Calculated properties

Calculations on cuprite (Cu2O) (under biaxial strain of -0.75% in the (001) plane) with GGA-PBEsol (remark: without LO-TO splitting) yield a maximum zone-center phonon frequency (no LO-TO splitting) of 661 cm-1. In the lab, unstrained Cu2O (cuprite, Pn-3m) shows a highest zone-centre phonon of 605 cm⁻¹ (single crystal, infrared reflectance with Kramers-Kronig transformation).
Calculations on Al4P2AsSb in Pmm2 (at 8 GPa) with DFT-LDA (remark: without LO-TO splitting) yield a maximum zone-center phonon frequency (no LO-TO splitting) of 464 cm-1.
With GGA-PBE, we obtain for cubic LiI (3 GPa) (remark: without LO-TO splitting) a maximum zone-center phonon frequency (no LO-TO splitting) of 191 cm-1. Experiment gives LiI (Fm-3m) a highest zone-centre phonon of 144 cm⁻¹ (film, far-infrared transmission).
With GGA-PBEsol, we obtain for MgZn3S4 in P3m1 (-3.6% uniaxial strain along [0001]) (remark: without LO-TO splitting) a maximum zone-center phonon frequency (no LO-TO splitting) of 395 cm-1.
With GGA-PBEsol, we obtain for PbBaCl6 in R-3m (remark: without LO-TO splitting) a maximum zone-center phonon frequency (no LO-TO splitting) of 269 cm-1.
With GGA-PBEsol, we obtain for ZnHgSeTe in P3m1 (remark: without LO-TO splitting) a maximum zone-center phonon frequency (no LO-TO splitting) of 204 cm-1.
Calculations on Ag5NS4Cl2 in Amm2 with MACE-MPA-0 (machine-learned potential) (remark: without LO-TO splitting) yield a maximum zone-center phonon frequency (no LO-TO splitting) of 584 cm-1.
With GGA-PBEsol, we obtain for rock-salt ZnO in Fm-3m (under biaxial strain of -1% in the (001) plane) (remark: without LO-TO splitting) a maximum zone-center phonon frequency (no LO-TO splitting) of 270 cm-1. In the lab, unstrained ZnO (P63mc) shows a highest zone-centre phonon of 551.7 cm⁻¹ (single crystal, 10 K, inelastic neutron scattering).